First-principles data

TiTaNbN3 (space group C2/c) by DFT-PBE -> formation energy -1.22 eV atom⁻¹
In4AlP2Sb3 (space group Imm2), +1% biaxial strain in the (001) plane by MACE-MPA-0 (machine-learned potential) -> E_strain 1.058 meV/atom, average in-plane stress (σxx + σyy)/2 (tensile > 0) 0.553 GPa
orthorhombic SnSi₂CGe₂ (space group Imm2, orthorhombic), under biaxial strain of +3.6% in the (100) plane by DFT-PBE -> cell volume per atom 20.8 Å^3/atom
VWSe₄, sheet, lattice fixed to that of WMoSe₄ by DFT-PBE -> density of states within about 0.2 eV of the Fermi energy 0.426 states/eV per atom, spin polarisation near the Fermi level -17.13 %, maximum atom-resolved spin moment 0.619 μ_B
rhombohedral FeScO₃ (space group R3̄, rhombohedral) by DFT-PBEsol -> maximum atom-resolved spin moment 3.968 μ_B [lab value: FeScO3 (R3c): ordered moment 3.71 μB (for Fe, 5 K, neutron powder diffraction)]
orthorhombic Ag₃Sb (space group Pmmn, orthorhombic), under biaxial strain of +2% in the (010) plane by DFT-PBE -> cell volume per atom 20.3 Å^3/atom [lab value: unstrained Ag3Sb (Pmmn): volume 19.03 Å³/atom (diffraction)]
beta-tin germanium (space group I4₁/amd, tetragonal) by DFT-PBE -> polycrystalline longitudinal elastic wave velocity vl 4.322 km s⁻¹, polycrystalline transverse sound velocity 2.385 km s⁻¹, elastic Debye temperature θD 295.1 K [lab value: Ge (Fd-3m): longitudinal speed of sound 5400 m/s (low frequency), transverse speed of sound 3.18 km/s (298 K, quasi-isotropic); Ge (diamond cubic, Fd-3m): Debye temperature 378 K (calorimetric, from low-temperature heat capacity)]
monoclinic GeSc₂Se₂Te₂ (space group C2, monoclinic), Imm2 atomic arrangement by r²SCAN0 -> theoretical Eg 1.79 eV